Calculated properties

At the vdW-DF-C09 level, rhombohedral IGZO (R3m, rhombohedral) (+2% biaxial strain in the (0001) plane) shows an average volume per atom of 12.2 Å^3/atom.
At the r2SCAN level, MgTiAuCu (F-43m) shows a calculated energy gap of 0.00 eV.
At the r2SCAN level, stannite Cu2CdSnSe4 (I-42m) (-2.4% biaxial strain in the (100) plane) shows a calculated energy gap of 0.00 eV. In experiments on unstrained Cu2CdSnSe4 (I-42m), the band gap is 0.96 eV.
At the HSE06 level, Sc2CSb (P63/mmc) shows a N(E) within ~0.2 eV of E$_{F}$ of 0.236 states/eV per atom.
At the r2SCAN level, tetragonal Hf$_{4}$AgZn intermetallic (P4/mmm, tetragonal) shows an average volume per atom of 20.0 Å^3/atom.
According to MS-PBEl, cubic CrCu$_{3}$ intermetallic (Fm$\bar{3}$m, cubic) (remark: not the ground state) has a magnetization M of 0.95 μ_B/atom.
According to HSE06, rhombohedral Ta$_{2}$W$_{3}$Ni intermetallic (R$\bar{3}$m, rhombohedral) (remark: doubtful: it includes the strain energy of another functional's geometry) has a formation energy per atom of 0.11 eV per atom.
According to PBEsol, tetragonal Sc$_{2}$AsSe (P4/mmm, tetragonal) (remark: without LO-TO splitting) has an ω$_{max}$(Γ) of 260 1/cm.
At the HSE06 level, triclinic InPOS$_{3}$ (P1, triclinic) shows an electron effective mass of 0.50 m_0.
At the r2SCAN level, tetragonal lead zinc telluride (Pb$_{6}$ZnTe$_{7}$) (I4/mmm, tetragonal) shows an average volume per atom of 33.6 Å^3/atom.
According to HSE06, orthorhombic CuGeTe (Pmn2$_{1}$, orthorhombic) has a calculated energy gap of 0.00 eV.
At the PET-OMat-S (machine-learned potential) level, tetragonal lanthanum rhodium germanide (LaRhGe) (P4/nmm, tetragonal) (remark: without LO-TO splitting) shows an ω$_{max}$(Γ) of 209 1/cm.
According to HSE06, cubic MnNiPtAl intermetallic (F$\bar{4}$3m, cubic) has an average volume per atom of 13.8 Å^3/atom.
According to PBEsol, monoclinic Cu$_{3}$Sn$_{4}$ intermetallic (C2/m, monoclinic) has a wavenumber of the lowest-lying optical phonon at the Brillouin zone centre (negative if imaginary) of 67.66 1/cm.
At the PBEsol level, trigonal SnGeSi$_{4}$ (P3m1, trigonal) (at 4 GPa) shows an average volume per atom of 21.6 Å^3/atom.
At the rev-vdW-DF2 level, rhombohedral lanthanum titanium arsenide (LaTiAs$_{2}$) (R$\bar{3}$m, rhombohedral) shows a N(E) within ~0.2 eV of E$_{F}$ of 0.636 states/eV per atom and a ⟨v$_{F}$⟩ of 3.632 10⁵ m/s.